Calculations on trigonal RhPI2 [P3m1] with r2SCAN+D3(BJ) yield a V/N of 25.8 Å³ per atom.

With vdW-DF-C09, we obtain for tetragonal SnCdSe2 [P-4m2] a V/N of 32.7 Å³ per atom.

With r2SCAN meta-GGA, we obtain for In2GaN3 [Cmc21] a V/N of 14.1 Å³ per atom.

Calculations on cubic FrCsPb2F6 [Fm-3m] with PET-MAD-S 1.6+D3(BJ) (machine-learned potential) yield a V/N of 22.4 Å³ per atom.

With DFT-LDA, we obtain for beta-InCl a V/N of 26.2 Å³ per atom. As measured, InCl (P213) has a volume of 29.56 Å³/atom (diffraction).

With r2SCAN+rVV10, we obtain for trigonal Zr3STe5 [P3m1] a V/N of 29.6 Å³ per atom.

With PET-OMAD-S (machine-learned potential), we obtain for Cs2PdBr4 [I4/mmm] a V/N of 40.9 Å³ per atom.

With r2SCAN+rVV10, we obtain for cubic LiRh2Ge [Fm-3m] a V/N of 12.5 Å³ per atom.

With GGA-PBEsol, we obtain for CsRbSrCaAs2 [Pmm2] a V/N of 37.0 Å³ per atom.

With HSE06+D3(BJ), we obtain for rhombohedral ZrTe2 [R-3m] (-1% biaxial strain in the (0001) plane) a V/N of 28.6 Å³ per atom.

With DFT-LDA, we obtain for tetragonal PdNi3Si2 [P4mm] a V/N of 11.6 Å³ per atom.

Calculations on monoclinic Mg2Si2PAs3 [C2] with r2SCAN+rVV10 yield a V/N of 22.5 Å³ per atom.

Calculations on orthorhombic VRh2Ag [Ama2] with r2SCAN+D3(BJ)-ATM+SOC yield a V/N of 14.1 Å³ per atom.

Calculations on monoclinic K3Na3H4F2 [Cm] with GGA-PBEsol yield a V/N of 17.2 Å³ per atom.

With GGA-PBEsol, we obtain for tetragonal Ta2W2Cu [I4/mmm] a V/N of 15.7 Å³ per atom.

Calculations on rhombohedral Cd2HgBe2S5 [R3m] with GGA-PBEsol yield a V/N of 20.3 Å³ per atom.

With r2SCAN meta-GGA, we obtain for palmierite-type Sr3V2O8 a V/N of 14.1 Å³ per atom. Experimentally, it has a volume of 14.10 Å³/atom (diffraction).

With PET-MAD-S 1.6 (machine-learned potential), we obtain for rhombohedral La6MoO12 [R-3] (at 4 GPa) a V/N of 15.5 Å³ per atom.

Calculations on orthorhombic V2AlZn5 [C222] with r2SCAN meta-GGA yield a V/N of 14.6 Å³ per atom.

With r2SCAN meta-GGA, we obtain for BAl4AsSb4 [R3m] a V/N of 26.5 Å³ per atom.

Calculations on ZnN [F-43m] with PET-OMAD-S (machine-learned potential) yield a V/N of 11.5 Å³ per atom.

Calculations on BaSrPt2As2 [P-3m1] with r2SCAN+SOC yield a V/N of 24.8 Å³ per atom.

With r2SCAN+rVV10, we obtain for kesterite Cu2ZnGeS4 [I-4] a V/N of 18.3 Å³ per atom.

With HSE06 hybrid DFT, we obtain for Fr2BaSrF6 [Fm-3m] (+2% biaxial strain in the (111) plane) a V/N of 24.7 Å³ per atom.

With AM05, we obtain for orthorhombic PbMgSnS3 [Imm2] a V/N of 23.1 Å³ per atom.

Calculations on tetragonal ZrMo5Ge2 [P-4m2] with GGA-PBEsol yield a V/N of 15.4 Å³ per atom.

Calculations on trigonal In4NP2Sb [P3m1] with r2SCAN+SOC yield a V/N of 25.1 Å³ per atom.

Calculations on monoclinic BeZnTeS [Pm] with r2SCAN meta-GGA yield a V/N of 21.0 Å³ per atom.

Calculations on tetragonal SiC [P4_2/mnm] (-1% uniaxial strain along [100]) with Tersoff (force field) yield a V/N of 10.4 Å³ per atom. In the lab, unstrained SiC (R3m) shows a volume of 10.33 Å³/atom (diffraction).

Calculations on Heusler TiPd2Sn [Fm-3m] with HSE06 hybrid DFT yield a V/N of 16.4 Å³ per atom.

With r2SCAN meta-GGA, we obtain for tetragonal BaPdTe [I4_1md] a V/N of 29.6 Å³ per atom.

With r2SCAN meta-GGA, we obtain for tetragonal Au2HgGeTe4 [I-42m] a V/N of 31.7 Å³ per atom.